PBE0 predicts that CdZnW2O8 [P2] (-0.8% biaxial strain in the (100) plane) has a theoretical band gap of 5.03 eV.

HSE06 predicts that ordered In₀.₂₅Ga₀.₇₅Se [P3m1] has a theoretical band gap of 1.21 eV.

rVV10 gives PbMnCl₆ [Pmma] a theoretical band gap of 0.00 eV.

HSE06@PBE predicts that Zr₂N₂O [I4/mmm] (at 4.5 GPa) has a theoretical band gap of 2.93 eV.

PBEsol predicts that HgCd2S2Se [P3m1] (on the lattice of HgZn2S2Se) has a theoretical band gap of 0.32 eV.

PBEsol gives ordered Ga₀.₇₅Al₀.₂₅N [Cm] (+2% biaxial strain in the (001) plane) a theoretical band gap of 1.96 eV. Experimentally, Ga0.75Al0.25N (alloy) has an optical gap of 4.2 eV (film, nanostructure, 10 K, approximate absorption edge, waveguide layer in GaN quantum dot heterostructure, photoluminescence excitation).

GFN1-xTB (tight binding) gives BN [P6̄m2] (+1.5% biaxial strain in the (0001) plane) a theoretical band gap of 3.85 eV. In the lab, unstrained BN (P-6m2) shows an optical gap of 6.04 eV (deep-UV cryogenic micro-photoluminescence of the exciton).

HSE06 predicts that CuPt-ordered Ga₀.₅Al₀.₅As [R3m] has a theoretical band gap of 1.51 eV.

rVV10 predicts that ordered TaMoSe₀.₅Te₃.₅ [Pm] (+2.25% biaxial strain in the (001) plane) has a theoretical band gap of 0.00 eV.

HSE06@PBE gives ordered Ca₀.₅Sr₀.₅SnO₃ [P4/mmm] (at 3 GPa) a theoretical band gap of 3.15 eV.

PBE0 predicts that ordered Sn₀.₅Ge₀.₂₅Si₀.₂₅O₂ [Pmmm] (+1.5% shear strain between [010] and [100]) has a theoretical band gap of 3.69 eV.

LDA predicts that Ga4P2AsSb [Cm] has a theoretical band gap of 0.24 eV.

PBE gives Mg₂NiH₄ [Cmmm] a theoretical band gap of 0.00 eV. In experiments on Mg2NiH4 (low-temperature monoclinic, C2/c), the band gap is 1.68 eV (powder, resistivity and reflection).

HSE06 predicts that ordered In₀.₂₅Ga₀.₂₅Sc₀.₅N [P4̄2m] (on the lattice of InGaAl2N4) has a theoretical band gap of 3.25 eV.

PBEsol gives PtSi [Fm3̄m] a theoretical band gap of 0.00 eV. Measurements on PtSi (phase not stated) find a band gap of 0 eV (metallic, no gap).

HSE06@PBE predicts that CsLuC₂O₆ [C2/c] has a theoretical band gap of 6.55 eV.